First-principles data

crystal, symmetry, system, functional, remark, result, experiment
TiMoN2, "P-6m2, No. 187", (0001) plane strained biaxially by -0.5%, TPSS, -, calculated band gap E_g 0.0 eV, -
ordered SnS1.5Se0.5, "Cm, No. 8", -, PBE+D3(BJ), -, shortest Se–neighbor distance in the first coordination shell 2.694 Å; longest Se–neighbour distance in the first coordination sphere 2.696 Å, -
La4AgGaO8, "C2/m, No. 12", -, PBEsol, -, formation energy -2.7 eV per atom, -
ReNiBi, "F-43m, No. 216", -, RPBE, -, volume 20 Å3/atom, -
Nb3Mo3Co7, "R3m, No. 160", -2% uniaxial strain parallel to [0001], r2SCAN, -, volume 13 Å3/atom, -
ordered Hg0.5Zn0.5Te, "R3m, No. 160", (0001) plane strained biaxially by +1%, Stillinger-Weber (force field), -, strain-induced change in total energy 1.660 meV atom⁻¹; average in-plane stress (tensile positive) 0.852 GPa, -
TaWCo6, "P-6m2, No. 187", -1.2% uniaxial strain parallel to [11-20], PET-MAD-S 1.6 (machine-learned potential), -, "strain-induced change in total energy 1.984 meV atom⁻¹; σ (uniaxial, tension positive) -4.687 GPa", -
Al2SeS, P3m1, -, HSE06@PBE, -, calculated smallest valence-to-conduction band gap at the same k-point 3.122 eV, -
ordered AlP0.5As0.5, "Cm, No. 8", -, HSE06@PBE, -, calculated smallest valence-to-conduction band gap at the same k-point 2.517 eV, -
Ta2SiSe2, -, "2D form, constrained to the Ta2SiS2 lattice", PBE, -, workfunction 4.7 eV, -
LiScCr2O4, "Pmmm, No. 47", -, PBE, -, average DOS within approximately ±0.4 eV of the Fermi level 0.420 states/eV per atom; maximum spin magnetic moment on a single atom 2.462 μ_B, -
Na3Cl2Br, I4/mmm, -, SevenNet-0 (machine-learned potential), without LO-TO splitting, maximum zone-center phonon frequency (no LO-TO splitting) 165 cm^-1, -
BiSbSe2Te, "R3m, No. 160", +2% uniaxial strain parallel to [1-100], PET-OMAD-S+D3(BJ) (machine-learned potential), -, "strain-induced change in total energy 1.602 meV atom⁻¹; σ (uniaxial, tension positive) 0.749 GPa", -
monoclinic ZrO2, P21/c, -, PET-OMat-S (machine-learned potential), -, Hill-averaged shear modulus G_H 81.64 GPa; Young's modulus (Voigt–Reuss–Hill average) 214.4 GPa; Poisson's ratio (Voigt–Reuss–Hill average) 0.313; polycrystalline longitudinal sound velocity 7.279 km/s; transverse elastic wave velocity in the polycrystal 3.796 km/s; θ_D^el 551.7 K, "shear modulus 97 GPa (monoclinic, polycrystal, extrapolated to zero porosity), Young's modulus 244 GPa (powder, compiled measurements extrapolated to zero porosity), Poisson's ratio 0.3 (monoclinic, ceramic); ZrO2 (phase not stated): longitudinal speed of sound 7020 m/s, or 7.02 km/s (ceramic, sample density 5.70 g/cm3), transverse speed of sound 3660 m/s, or 3.66 km/s (ceramic, sample density 5.70 g/cm3)"
Sc2AlAs3, P-6m2, -, PBE, -, calculated band gap E_g 0.0 eV, -
GeSc2SeTe3, "Imm2, No. 44", (001) plane strained biaxially by -3.6%, PBE, -, strain-induced change in total energy 31.41 meV atom⁻¹; average in-plane stress (tensile positive) -5.211 GPa, -
AlScO3, "Pm-3m, No. 221", -, PBE, -, formation energy -2.9 eV per atom, -
CaAl2HfO6, Imm2, -, PBE, -, lattice parameter a 5.271 Å; lattice parameter b 7.495 Å; c 5.165 Å; density 5.998 g/cc; average nearest-neighbor distance 1.951 Å; shortest Ca–neighbor distance in the first coordination shell 2.200 Å, -
4H-carborundum, "P6_3mc, No. 186", under 7.5 GPa pressure, GFN1-xTB (tight binding), -, lowest zone-center optical phonon frequency (negative if imaginary) 168.0 cm^-1, -
Cd5HgTe6, "P3m1, No. 156", -, r2SCAN, doubtful: it includes the strain energy of another functional's geometry, formation energy -0.5 eV per atom, -
Cd5SSe2Te2, "R3m, No. 160", -, PET-OMAD-S (machine-learned potential), -, Hill-averaged shear modulus G_H 14.89 GPa; Young's modulus (Voigt–Reuss–Hill average) 40.39 GPa; C11 70.63 GPa; C12 36.35 GPa; C13 32.42 GPa; C33 77.84 GPa, -
ordered In0.5Ga0.5N, "P3m1, No. 156", shear strain of +3.6% between the [0001] and [1-100] directions, PBEsol, doubtful: the gap is so narrow that the bands may be inverted, effective mass of electrons 0.05 m_e, -
ordered WS1.5Se0.5, -, 2D form, HSEsol, doubtful, ionization potential 5.8 eV, -
ordered Sn0.5Ge0.5O2, "P2_1/c, No. 14", (001) plane strained biaxially by +1%, PET-MAD-S 1.6 (machine-learned potential), -, strain-induced change in total energy 2.322 meV atom⁻¹; average in-plane stress (tensile positive) 3.428 GPa, -
MgZn7O8, Cm, +3% uniaxial strain along [100], PBEsol, -, longest Mg–neighbour distance in the first coordination sphere 1.989 Å; mean strain normal to the load axis -1.023 %, -
Nb2TeC, "Imm2, No. 44", -, PBEsol, -, DOS at E_F 0.340 states/eV per atom; average v_F 4.281 10⁵ m/s, -
Ba3Ti2SnO9, "Pmm2, No. 25", "[100] axis strained by +1.6%, remaining dimensions unchanged", PBE, -, "strain-induced change in total energy 2.421 meV atom⁻¹; σ (uniaxial, tension positive) 3.727 GPa", -
Ta4CN, "P31m, No. 157", -, PBE, doubtful: it includes the strain energy of another functional's geometry, formation energy -0.8 eV per atom, -
Hf2Ti2AlN3, "P-3m1, No. 164", (0001) plane strained biaxially by +1.5%, PET-MAD-S 1.6 (machine-learned potential), -, strain-induced change in total energy 6.247 meV atom⁻¹; average in-plane stress (tensile positive) 5.179 GPa, -
PbAl2SnO6, "R32, No. 155", -, SevenNet-0 (machine-learned potential), without LO-TO splitting, maximum zone-center phonon frequency (no LO-TO splitting) 723 cm^-1, -
GaAlSbBi, "P3m1, No. 156", -, PBE, doubtful, Hill-averaged shear modulus G_H 22.61 GPa; Young's modulus (Voigt–Reuss–Hill average) 57.36 GPa; C11 73.25 GPa; C12 31.36 GPa; C13 18.02 GPa; C33 90.02 GPa, -
ordered MoSe0.5Te1.5, -, "2D form, +1.5% in-plane biaxial strain", optB86b-vdW, doubtful, workfunction 4.7 eV, -